Computed values

| Crystal | Space group | Case | lab value | Functional | Remark | Result |
|---|---|---|---|---|---|---|
| AgCuIn4 | - | (100) film, about 10 Å thick | - | WC | - | work function 4.02 eV |
| MgO₄Zn₃ | No. 8 | neutral vacant zinc site (site 3 of 3), -2.4% biaxial (112̄0) strain, 32-atom supercell, elemental reference states | - | PET-OMat-S (machine-learned potential) | - | defect formation energy 5.35 eV |
| C₃N₃Nb₅Ti | No. 8 | - | - | LDA | - | density of states within about 0.4 eV of the Fermi level 0.396 states/eV per atom |
| Zr4TaC5 | I4/mmm | (110) surface, 6.9 Å film | - | SevenNet-l3i5 (machine-learned potential) | - | surface energy 1.75 J/m2 |
| Al₃InN₄ | No. 8 | - | - | r²SCAN | - | computed widest gap near the Fermi level 2.761 eV; computed gap between filled and empty levels 2.761 eV |
| AlCu₃(010) surface | No. 11 | slab thickness = 5.4 Å | - | r²SCAN | doubtful: it includes the strain energy of another functional's geometry | surface energy 1.65 J/m2 |
| Pb₂SSe(112̄0) surface | No. 166 | slab thickness = 8.6 Å | - | PBE | - | mean distance to the nearest neighbour 2.789 Å; distance between the film's outermost nuclei 6.482 Å; shortest distance between two atoms 2.750 Å |
| anatase-type ZrO2 | I41/amd | - | ZrO2 (P21/c): volume = 11.70 Å³/atom (diffraction) | r²SCAN | - | volume 14.4 Å³/atom |